Computed values

Crystal  Space group  Functional  Result  experiment
O5 Pb1 Ti2  Pmmn  r2SCAN shifted to the HSE06 gap  RI (long-wavelength limit) 2.16; high-frequency dielectric constant 4.68; index of refraction n for 589 nm light 2.23; optical anisotropy Δn in the long-wavelength limit 0.135; optical anisotropy Δn (589 nm) 0.145; constringence 26  -
Cu1 K2 O6 Pt2  C2/m  r2SCAN meta-GGA  hole eff. mass (b direction) 21 m_e  -
C4 U3 Zr1  P2/c  r2SCAN meta-GGA  per-atom electron population of the occupied U(6d) states 2.7; per-atom electron population of the occupied U(5f) states 2.6; U 5f-band center vs. EF (occupied states) -1.25 eV; per-atom electron population of the occupied Zr(4d) states 2.6; per-atom electron population of the occupied C(2p) states 3.0; C 2p-band center vs. EF (occupied states) -2.44 eV  -
Cu4 Eu1 P3  P4/mmm  r2SCAN meta-GGA  per-atom electron population of the occupied Eu(5d) states 2.1; per-atom electron population of the occupied Eu(4f) states 6.8; Eu 4f-band center vs. EF (occupied states) -0.49 eV; per-atom electron population of the occupied Cu(3d) states 9.7; Cu 3d-band center vs. EF (occupied states) -3.54 eV; per-atom electron population of the occupied P(3p) states 4.0  -
Hf1 Mg1 Zn4  P6/mmm  r2SCAN meta-GGA  average QTAIM charge of Mg 1.56 e; average QTAIM charge of Hf 1.32 e; average QTAIM charge of Zn -0.72 e  -
TaNiRh2  P4/mmm  r2SCAN meta-GGA  bulk modulus 266 GPa  -
Bi2 Ca1 Ga1 O6  R3  r2SCAN meta-GGA  valence band edge splitting ΔEv between spin channels 0.27 eV; energy of the other spin channel's band edge above the conduction band minimum 3.20 eV  -
Sr5In2As6  Pbam  r2SCAN+rVV10  heat of formation -1.15 eV/atom  -
C13H13AgN2O2S  P-1  r2SCAN+rVV10 shifted to the HSE06 gap  optical absorption edge at 1 μm⁻¹ (direct transitions only) 3.97 eV; calculated absorption onset relative to the band gap 0.35 eV; optical absorption edge at 10 μm⁻¹ (direct transitions only) 4.75 eV; α_dir(589 nm) 0.00 per μm; theoretical maximum power conversion efficiency of a 0.5 μm thick solar cell from direct absorption 0.0 %  -
Ce3ReN6  Cmc21  r2SCAN meta-GGA  calculated SOC-corrected band gap 0.00 eV  -
Bi3 In1 Pd12  P4/mmm  r2SCAN meta-GGA  Vzz at the In nucleus 0.07 ×10²¹ V/m²; EFG asymmetry parameter η at the In site 0.00; absolute value of the nuclear quadrupole coupling constant of indium 1.38 MHz; highest nuclear quadrupole resonance frequency of indium 0.230 MHz  -
S4 Sn1 Sr2  Pnma  r2SCAN+rVV10  energy offset between the first and second valence bands 0.00 eV  -
Mg2 Np1 Rb3 Se6  C2/m  r2SCAN+rVV10 shifted to the HSE06 gap  RI (long-wavelength limit) 2.46; high-frequency dielectric constant 6.03; index of refraction n for 589 nm light 2.84; optical anisotropy Δn in the long-wavelength limit 0.225; optical anisotropy Δn (589 nm) 0.663; optical absorption edge at 1 μm⁻¹ (direct transitions only) 1.60 eV  -
Au1 Ga5 Sr2  Cmcm  r2SCAN meta-GGA  unscreened plasma energy of the conduction electrons 3.46 eV; minimum unscreened plasma energy over polarizations 2.64 eV; lowest bulk plasmon energy 12.31 eV; plasmonic figure of merit −ε′/ε″ at 633 nm 0.10; solar energy absorption of an opaque layer 38 %; VLT (10 nm film) 21 %  -
Al1 Ca1 Ir2 Ti1  I-4m2  r2SCAN meta-GGA  average QTAIM charge of Ca 1.42 e; average QTAIM charge of Ti 1.43 e; average QTAIM charge of Ir -2.37 e; average QTAIM charge of Al 1.90 e  -
La3Y2Mg3  Immm  r2SCAN meta-GGA  density of states at the Fermi level 1.19 per eV per atom  -
Si1 Te1 Y2  R3m  HSE06 hybrid DFT  calculated SOC-corrected band gap 0.00 eV  -
NaLiUCl6  P-31c  r2SCAN+U  V/N 26.3 Å^3/atom  -
IrVI6  P-31m  r2SCAN+U+rVV10  V/N 34.5 Å^3/atom  -
K1 La1 O2  P63/mmc  r2SCAN meta-GGA  conduction-band density-of-states effective mass 2.2 m_e; effective conduction band density of states (300 K) 8.2e+19 per cm³; energy separation between the two lowest conduction bands 0.45 eV; mh* 2.9 m_e; density-of-states mass md* for holes 4.8 m_e; effective density of states in the valence band at 300 K 2.6e+20 per cm³  -
ordered Hf0.5Ti0.5Ir3  P4/mmm  r2SCAN meta-GGA  volume-normalized absorption cross section of a small nanosphere in water (400–700 nm) 7.6 μm²/μm³; volume-normalized absorption cross section of a small nanosphere in water (700–1350 nm) 5.1 μm²/μm³  -
Ag1 Ga2 Sr1  Cmcm  r2SCAN meta-GGA  elastic constant C11 109 GPa; elastic constant C12 29.8 GPa; elastic constant C13 36.8 GPa; elastic constant C22 102 GPa; elastic constant C23 21.8 GPa; elastic constant C33 91.4 GPa  -
Cu2 Li1 O2  Pnma  r2SCAN+U  largest on-site spin moment (sphere-integrated) 0.64 Bohr magnetons; energy of the lowest competing magnetic order relative to the lowest altermagnetic order -4.1 meV per magnetic atom  ordered moment 0.85 μB (orthorhombic, for Cu, NMR and neutron diffraction)
As3 Li1 Pd4 Sr2  P-4m2  r2SCAN meta-GGA  interband imaginary permittivity ε″ at 0.5 eV 43; interband imaginary permittivity ε″ at 0.75 eV 30; interband imaginary permittivity ε″ at 1 eV 20; interband imaginary permittivity ε″ at 1.25 eV 19; interband imaginary permittivity ε″ at 1.5 eV 16; interband imaginary permittivity ε″ at 2 eV 9.3  -